DFT results

1. TaRuN [P4/nmm]: PET-OMAD-S (machine-learned potential) shear modulus (Hill average) 154.2 GPa, Young's modulus (Hill average) 395.4 GPa, elastic constant C11 511.1 GPa, elastic constant C12 274.3 GPa, elastic constant C13 190.9 GPa, elastic constant C33 420.4 GPa
2. AlBaSiH [P3m1, trigonal]: PET-OMAD-S (machine-learned potential) shear modulus (Hill average) 36.91 GPa, Young's modulus (Hill average) 88.61 GPa, elastic constant C11 120.2 GPa, elastic constant C12 33.33 GPa, elastic constant C13 25.48 GPa, elastic constant C33 60.78 GPa
3. ZrSc3N4 [Pm-3m]: GGA-PBE shear modulus (Hill average) 166.5 GPa, Young's modulus (Hill average) 397.3 GPa, highest zone-centre vibration of the computed cell 519.0 cm⁻¹, energy of mixing from ZrN and ScN in the Fm-3m structure -47.82 meV/atom, Poisson's ratio (Hill average) 0.193, longitudinal speed of sound in a polycrystal 9.311 km/s
4. AuCu3-type Bi3La: PET-OMAD-S (machine-learned potential) shear modulus (Hill average) 9.95 GPa, Young's modulus (Hill average) 28.04 GPa, elastic constant C11 56.96 GPa, elastic constant C12 47.88 GPa, elastic constant C44 16.72 GPa, Poisson's ratio (Hill average) 0.408
5. Y2CdHg [P4/mmm]: PET-OMAD-S (machine-learned potential) shear modulus (Hill average) 25.86 GPa, Young's modulus (Hill average) 68.26 GPa, highest zone-centre vibration of the computed cell 163.4 cm⁻¹, energy of mixing from YCd and YHg in the Pm-3m structure 0.922 meV/atom, Poisson's ratio (Hill average) 0.320, longitudinal speed of sound in a polycrystal 3.447 km/s
6. ordered Sc0.75Al0.25N [I4/mmm, tetragonal], (001) in-plane biaxial strain of -0.5%: GGA-PBEsol shear modulus (Hill average) 169.4 GPa, Young's modulus (Hill average) 406.6 GPa, elastic constant C11 432.8 GPa, elastic constant C12 116.9 GPa, elastic constant C13 127.1 GPa
7. ilmenite-type NbLiO3: PET-OMAD-S (machine-learned potential) shear modulus (Hill average) 36.84 GPa, Young's modulus (Hill average) 96.47 GPa, elastic constant C11 208.0 GPa, elastic constant C12 106.2 GPa, elastic constant C13 22.28 GPa, elastic constant C33 112.6 GPa [measured: NbLiO3 (R3c): shear modulus 68 GPa, Young's modulus 170 GPa]
8. B3PN2 [Imm2, orthorhombic]: GFN1-xTB (tight binding) shear modulus (Hill average) 230.3 GPa, Young's modulus (Hill average) 538.7 GPa, highest zone-centre vibration of the computed cell 982.1 cm⁻¹, energy of mixing from BP and BN in the F-43m structure 392.5 meV/atom, Poisson's ratio (Hill average) 0.170, Vickers hardness (empirical estimate) 34.77 GPa
9. perovskite KZnF3 [Pm-3m], at 3 GPa: GGA-PBEsol shear modulus (Hill average) 40.16 GPa, Young's modulus (Hill average) 105.5 GPa, elastic constant C11 162.7 GPa, elastic constant C12 60.38 GPa, elastic constant C44 34.14 GPa [measured: KZnF3 (Pm-3m) at ambient pressure: shear modulus 39.2 GPa (Voigt average of measured elastic constants), C11 134.5 GPa, C12 52.7 GPa, C44 38.1 GPa]
10. hexagonal Y2O3 [P-3m1, trigonal]: PET-OMAD-S (machine-learned potential) shear modulus (Hill average) 48.46 GPa, Young's modulus (Hill average) 131.0 GPa, elastic constant C11 257.4 GPa, elastic constant C12 146.4 GPa, elastic constant C13 98.82 GPa, elastic constant C33 172.9 GPa [measured: Y2O3 (Ia-3): shear modulus 66.3 GPa (single crystal, 295 K, Brillouin spectroscopy); Y2O3 (bixbyite, Ia-3): Young's modulus 175 GPa]
11. Ir2AgNi [P4/mmm, tetragonal]: PET-OMat-S (machine-learned potential) shear modulus (Hill average) 79.90 GPa, Young's modulus (Hill average) 213.9 GPa, elastic constant C11 323.7 GPa, elastic constant C12 196.6 GPa, elastic constant C13 180.3 GPa, elastic constant C33 251.6 GPa
12. NbSiC2 [P63mc, hexagonal]: PET-OMat-S (machine-learned potential) shear modulus (Hill average) 77.70 GPa, Young's modulus (Hill average) 204.3 GPa, elastic constant C11 327.0 GPa, elastic constant C12 128.5 GPa, elastic constant C13 83.71 GPa, elastic constant C33 409.8 GPa
13. BAlSb2 [R3m, rhombohedral]: PET-OMAD-S (machine-learned potential) shear modulus (Hill average) 36.33 GPa, Young's modulus (Hill average) 91.92 GPa, elastic constant C11 107.2 GPa, elastic constant C12 37.27 GPa, elastic constant C13 36.42 GPa, elastic constant C33 161.5 GPa
14. LaAuSb2 [P4/nmm]: GGA-PBEsol shear modulus (Hill average) 34.27 GPa, Young's modulus (Hill average) 89.23 GPa, elastic constant C11 125.6 GPa, elastic constant C12 54.44 GPa, elastic constant C13 58.22 GPa, elastic constant C33 90.29 GPa
15. Ga2RuNb [I-4m2, tetragonal]: PET-OMat-S (machine-learned potential) shear modulus (Hill average) 30.50 GPa, Young's modulus (Hill average) 86.07 GPa, elastic constant C11 186.3 GPa, elastic constant C12 169.3 GPa, elastic constant C13 133.3 GPa, elastic constant C33 208.5 GPa
16. Pb4Te3Se [Pm-3m]: GFN1-xTB (tight binding) shear modulus (Hill average) 47.80 GPa, Young's modulus (Hill average) 122.9 GPa, Poisson's ratio (Hill average) 0.285, longitudinal speed of sound in a polycrystal 4.165 km/s, transverse speed of sound in a polycrystal 2.282 km/s, elastic Debye temperature 246.1 K
17. scheelite WCaO4: PET-OMAD-S (machine-learned potential) shear modulus (Hill average) 28.38 GPa, Young's modulus (Hill average) 76.33 GPa, elastic constant C11 143.0 GPa, elastic constant C12 69.64 GPa, elastic constant C13 47.53 GPa, elastic constant C33 127.9 GPa [measured: shear modulus 37 GPa, Young's modulus 96 GPa, C11 143 GPa (single crystal, 293 K), C12 61 GPa (scheelite, single crystal, 298 K), C13 50.4 GPa (single crystal, 293 K), C33 128 GPa (single crystal, 293 K)]
18. ordered ZnS0.5Se0.5 [P-4m2, tetragonal]: GGA-PBEsol shear modulus (Hill average) 31.34 GPa, Young's modulus (Hill average) 82.17 GPa, elastic constant C11 123.0 GPa, elastic constant C12 34.99 GPa, elastic constant C13 59.53 GPa
19. GaAlP2 [P3m1]: GGA-PBEsol shear modulus (Hill average) 47.78 GPa, Young's modulus (Hill average) 120.9 GPa, elastic constant C11 155.9 GPa, elastic constant C12 57.12 GPa, elastic constant C13 41.08 GPa
20. ordered Sc0.5In0.5N [P4/mmm, tetragonal]: GGA-PBEsol shear modulus (Hill average) 121.1 GPa, Young's modulus (Hill average) 301.0 GPa, elastic constant C11 383.8 GPa, elastic constant C12 82.56 GPa, elastic constant C13 128.0 GPa
21. GaBP2 [P-4m2, tetragonal]: SevenNet-l3i5 (machine-learned potential) shear modulus (Hill average) 57.26 GPa, Young's modulus (Hill average) 150.6 GPa, elastic constant C11 238.6 GPa, elastic constant C12 65.19 GPa, elastic constant C13 105.6 GPa, elastic constant C33 192.7 GPa
22. 3R-CuYO2: GGA-PBEsol shear modulus (Hill average) 35.12 GPa, Young's modulus (Hill average) 96.63 GPa, elastic constant C11 190.7 GPa, elastic constant C12 70.10 GPa, elastic constant C13 97.19 GPa
23. CdBeSSe [P3m1]: MACE-MPA-0+D3(BJ) (machine-learned potential) shear modulus (Hill average) 24.95 GPa, Young's modulus (Hill average) 66.51 GPa, elastic constant C11 95.18 GPa, elastic constant C12 48.71 GPa, elastic constant C13 41.02 GPa, elastic constant C33 155.6 GPa
24. rock-salt NaF [Fm-3m, cubic]: DFT-LDA shear modulus (Hill average) 37.10 GPa, Young's modulus (Hill average) 92.68 GPa, elastic constant C11 135.2 GPa, elastic constant C12 24.74 GPa, elastic constant C44 28.29 GPa, highest zone-centre vibration of the computed cell 312.9 cm⁻¹ [measured: shear modulus 31.4 GPa (298 K, ultrasonic pulse superposition), Young's modulus 77 GPa (cubic, polycrystal, 293 K), C11 97 GPa (NaCl type, single crystal, 300 K), C12 24.3 GPa (villiaumite, single crystal, 298 K), C44 28 GPa (single crystal, 298 K, adiabatic)]